{"formula": "trigonal Hf3Sn2S5Se5", "sg": "P3m1, trigonal", "xc": "HSE06+D3(BJ)", "theoretical band gap E_g [eV]": 0.88}
{"formula": "NiF3", "sg": "Pm-3m", "xc": "DFT-r2SCAN", "theoretical band gap E_g [eV]": 0.00}
{"formula": "trigonal Na2SnAs2", "sg": "P-3m1, trigonal", "xc": "DFT-HSE06", "theoretical band gap E_g [eV]": 0.00}
{"formula": "trigonal Hg2Zn4S3Te3", "sg": "P3m1, trigonal", "xc": "PBEsol0", "theoretical band gap E_g [eV]": 0.61}
{"formula": "tetragonal ordered W0.5Mo0.5Si2", "sg": "P4/mmm, tetragonal", "xc": "HISS", "theoretical band gap E_g [eV]": 0.00}
{"formula": "triclinic Sn3Pb5O12", "sg": "P1, triclinic", "xc": "DFT-PBEsol", "theoretical band gap E_g [eV]": 0.83}
{"formula": "cubic MgGa2", "sg": "Fd-3m, cubic", "xc": "MN12-SX", "theoretical band gap E_g [eV]": 0.00}
{"formula": "tetragonal Sr2TiRuO6", "sg": "I4/m, tetragonal", "xc": "TM", "theoretical band gap E_g [eV]": 0.00}
{"formula": "orthorhombic ZnHg4SSe4", "sg": "Imm2, orthorhombic", "xc": "DFT-r2SCAN", "theoretical band gap E_g [eV]": 0.00}
{"formula": "rhombohedral HgIn4P4Se", "sg": "R3m, rhombohedral", "xc": "DFT-HSE06", "theoretical band gap E_g [eV]": 1.01}
{"formula": "monoclinic Ta4Ge3P", "sg": "C2, monoclinic", "xc": "r2SCAN+SOC", "theoretical band gap E_g [eV]": 0.00}
{"formula": "monoclinic PNO", "sg": "Cc, monoclinic", "case": "+1.5% biaxial strain in the (001) plane", "xc": "HSE12s", "theoretical band gap E_g [eV]": 6.91}
{"formula": "rhombohedral Bi2Te3", "case": "-1.5% uniaxial strain along [11-20]", "xc": "RS-DDH", "theoretical band gap E_g [eV]": 0.68, "experiment": "unstrained Bi2Te3 (rhombohedral tetradymite, R-3m): band gap 0.13 eV (earlier experiments)"}
{"formula": "rhombohedral KN3", "sg": "R-3m, rhombohedral", "xc": "optB88-vdW", "theoretical band gap E_g [eV]": 4.17}
{"formula": "tetragonal ZnZr2Sn", "sg": "I4/mmm, tetragonal", "case": "on the lattice of MgZr2Sn", "xc": "DFT-r2SCAN", "theoretical band gap E_g [eV]": 0.00}
{"formula": "tetragonal TiIrCu", "sg": "I4mm, tetragonal", "xc": "DFT (LDA)", "theoretical band gap E_g [eV]": 0.00}
{"formula": "tetragonal AgAlTe2", "sg": "I-42d, tetragonal", "case": "-0.8% uniaxial strain along [110]", "xc": "DFT-HSE06", "theoretical band gap E_g [eV]": 2.07, "experiment": "unstrained AgAlTe2 (I-42d): band gap 2.35 eV"}
{"formula": "MgHgSi2As3P", "sg": "P1", "xc": "DFT-HSE06", "theoretical band gap E_g [eV]": 1.75}
{"formula": "rhombohedral Ti2Ta3", "sg": "R-3m, rhombohedral", "xc": "DFT (LDA)", "theoretical band gap E_g [eV]": 0.00}
{"formula": "tetragonal ScTaP2", "sg": "P4/mmm, tetragonal", "case": "on the lattice of ScZrP2", "xc": "DFT-HSE06", "theoretical band gap E_g [eV]": 0.00}
{"formula": "trigonal CsRbCd2P2", "sg": "P-3m1, trigonal", "case": "on the lattice of CsKCd2P2", "xc": "r2SCAN0", "theoretical band gap E_g [eV]": 2.02}
{"formula": "chalcopyrite AgAlS2", "sg": "I-42d, tetragonal", "xc": "DFT-HSE06", "theoretical band gap E_g [eV]": 3.17, "experiment": "band gap 3.19 eV (single crystal, 300 K, thermoreflectance)"}
{"formula": "scheelite-type BaWO4", "sg": "I41/a", "case": "started as C2/c", "xc": "DFT-HSE06", "theoretical band gap E_g [eV]": 6.26}
{"formula": "tetragonal Zr6WPt", "sg": "I4/mmm, tetragonal", "case": "-1.6% uniaxial strain along [110]", "xc": "vdW-DF-cx", "theoretical band gap E_g [eV]": 0.00}